DFT results

compound	space group	system	method	calculated band gap [eV]	experiment
tetragonal W5Fe	P4/mmm	-	TM	0.00	-
alpha-Sn	Fd-3m	-	r2SCAN	0.00	band gap 0.0 eV (α (gray tin), zero-gap)
trigonal GeSi5C5Sn	P3m1	P = 5 GPa	r2SCAN	0.00	-
NaAg2Cl3	I4/mmm	-	WC	1.19	-
kesterite CZGeS	-	-	HSE06	2.00	band gap 2.07 eV (300 K, optical transmission)
CsRbKP	F-43m	-	HSE06	1.71	-
InGa3P4	Pmm2	-	r²SCAN+D4	1.71	-
tetragonal Na2TlNbO4	I-42m	(001) in-plane biaxial strain of -3%	PBEsol0	5.03	-
gamma-magnesium orthogermanate	-	-	r2SCAN	4.05	Mg2GeO4 (spinel, Fd-3m): optical gap 5.1 eV (film, spectroscopic ellipsometry)
monoclinic ordered Ba0.5Sr0.25Ca0.25Se	P2/m	in the Ba2SrCaTe4 lattice	r2SCAN	2.63	-
AgInTe2	I-42d	at 0.5 GPa	rMS-RPBEl	0.23	AgInTe2 (I-42d) at ambient pressure: band gap 0.96 eV
orthorhombic Na3AsS4 (sodium tetrathioarsenate)	Pmn21	-	r2SCAN	2.67	-
trigonal Al4N2PAs	P3m1	-	HSE06	0.00	-
monoclinic TiTa4Mo	C2/m	uniaxial strain ∥ [100]: +1.5%, transverse dimensions constant	GAM	0.00	-
tetragonal Hf4AlP	I422	-	r2SCAN	0.00	-
In2GaN3	P-3m1	-	PBEsol0	2.11	-
rhombohedral Sc2SrSnO6	R3	-	DD-r²SCANH	5.99	-
1T-hafnium(IV) sulfide	P-3m1	[11-20] axis strained uniaxially by -4.5%	QSGW	1.75	unstrained HfS2 (P-3m1): band gap 1.96 eV
BeZn2Se3	P3m1	-	HSE06	2.97	-
tetragonal zirconium(IV) oxide	-	-	r²SCAN+D3(BJ)	4.61	band gap 5.8 eV (tetragonal)
monoclinic ordered Ba0.25Sr0.75IBr	Pm	-	r²SCANh	4.65	-
Ca6Se3O2	C2/m	-1% biaxial strain in the (001) plane	evGW@r²SCAN	1.57	-
monoclinic ScAlBi2O6	Cm	-	HSE06	3.36	-
rhombohedral CuAlTe2 (copper aluminium ditelluride)	R3m	[1-100] axis strained uniaxially by +1.5%	r²SCAN+D3(BJ)	0.00	unstrained CuAlTe2 (I-42d): band gap 2.06 eV (approximate)